1. Mn3NiC (Pm-3m, no. 221): r2SCAN bulk modulus B0 128 GPa
2. Li3(B2H7)(BH4)2 (Cmmm, no. 65), compare: mixture: BEEF-vdW DFT formation energy E_form (BEEF-vdW) -0.252 eV per atom, BEEF-vdW ensemble spread in E_form 0.102 eV per atom, spread of ΔE = E − E(competing-phase mixture) 15 meV per atom, share of ensemble functionals that energetically favor it over the mixture of competing phases 1 %
3. Fr2SrCdAt6 (I4/m, no. 87): HSE06 theoretical minimum vertical gap between the valence and conduction bands 2.40 eV
4. Sc3O5 (P-6m2, no. 187): r2SCAN V/N 12.5 Å3/atom
5. Al2O3 (alumina) (Pbcn, no. 60): HSE06 theoretical minimum vertical gap between the valence and conduction bands 7.50 eV [expt.: Al2O3 (α, R-3c): band gap = 8.8 eV (300 K)]
6. alpha-MnMoO4-type chromium vanadate: r2SCAN+U mass density 3.93 g/cm^3, decomposition energy ΔEd (compound minus competing phases) 12 meV per atom
7. Fe3TiO6 (Cm, no. 8): r2SCAN+U enthalpy of formation -2.05 eV per atom
8. Sc4BBi2 (P-3m1, no. 164): r2SCAN V/N 23.0 Å3/atom
9. Zr3O (P-31m), (2-1-11) surface: r2SCAN workfunction 3.57 eV
10. KClF4 (potassium tetrafluorochlorate) (I4/mcm, no. 140): r2SCAN bulk modulus B0 25 GPa
11. Tl3CuTeSe(321) surface (I213, no. 199): r2SCAN+rVV10 (remark: perhaps lowered by a distortion) surface energy σ 0.17 J/m2
12. InSi3N5 (Pna21): r2SCAN V/N 11.7 Å3/atom
13. Mn2WO5 (Pbca): r2SCAN+U magnetic moment per atom 0.00 μ_B/atom
14. Au2GeMoO6 (P-1, no. 2): r2SCAN+rVV10 enthalpy of formation -1.34 eV per atom
15. V3O5 (trivanadium pentoxide) (P-1, no. 2): r2SCAN+U maximum local moment m_max 1.53 μ_B, saturation magnetisation μ_0M_s 0.71 T, energy change from FM to the most stable non-FM ordering 8 meV per magnetic atom [expt.: V3O5 (P2/c): ordered moment = 1.05 μB (for V, 1.5 K, neutron powder diffraction)]
16. Ta2CoB2 (P4/mbm), (110) surface: PBEsol surface energy σ 3.41 J/m2
17. LaSnTaO6 (P21/c, no. 14): PET-MAD, harmonic, on a structure that the potential relaxed and DFT didn't lowest Γ-point optical phonon frequency from a machine-learned potential (negative if imaginary) 66 cm-1, highest Γ-point phonon frequency without LO-TO splitting (machine-learning potential) 811 cm-1, lowest phonon frequency at cell-doubling wavevectors from a machine-learning potential (negative if imaginary) 40 cm-1, most negative phonon frequency (MLIP, 0 if no imaginary modes) 0 cm-1, maximum phonon frequency (machine-learning potential) 816 cm-1, average vibrational frequency calculated with a machine-learned force field 341 cm-1
18. Ge2IrO6 (P21/c, no. 14): r2SCAN V/N 9.8 Å3/atom
19. Sc2InTe5 (C2/m, no. 12), ISPIN = 1: r2SCAN+rVV10 enthalpy of formation -0.98 eV per atom
20. TaMn (R-3m, no. 166): r2SCAN maximum local moment m_max 2.65 μ_B, saturation magnetisation μ_0M_s 0.00 T, absolute value of the spin polarization at EF 0.00 %
21. MnTa9Nb2S6 (Pma2, no. 28), double counting: fixed, bands: pbesol, kelvin: 600: PBEsol+DMFT at 600 K with a fixed double counting percentage of magnetic-ion-derived states at the poorer edge of the DMFT gap Eg, reported as 0 if Eg is zero or set by a wide band 0.00 %
22. Sc2Sn2O5 (P21/c, no. 14): r2SCAN+rVV10 V/N 14.7 Å3/atom
23. Sn3NbTe5 (P312): r2SCAN+rVV10 V/N 32.0 Å3/atom
24. Ni9O10 (P-1): r2SCAN+U bulk modulus B0 189 GPa
25. AlVBO4 (Pnma, no. 62): r2SCAN+U enthalpy of formation -2.81 eV per atom
26. Ba2PbWO6(111) surface (Fm-3m, no. 225): r2SCAN (remark: perhaps lowered by a distortion) surface energy σ 0.78 J/m2
27. Rh2RuO6(110) surface (P42/mnm, no. 136): r2SCAN workfunction 6.23 eV
28. CuRu2OI6 (Pc, no. 7): r2SCAN+rVV10 enthalpy of formation -0.26 eV per atom
29. TiMn2 (P63/mmc, no. 194): PBEsol+DMFT at 600 K with a fixed double counting percentage of magnetic-ion-derived states at the poorer edge of the DMFT gap Eg, reported as 0 if Eg is zero or set by a wide band 0.00 %
30. Zr6MnTe2 (P-62m, no. 189): r2SCAN mass density 7.32 g/cm^3, decomposition energy ΔEd (compound minus competing phases) -10 meV per atom, cohesive energy Ec 5.20 eV per atom, density of states at the Fermi level 0.59 per eV per atom
31. NiHf2O5 (P-1, no. 2): r2SCAN+U V/N 11.6 Å3/atom
32. YInTiO5 (Cmc21): r2SCAN magnetic moment per atom 0.00 μ_B/atom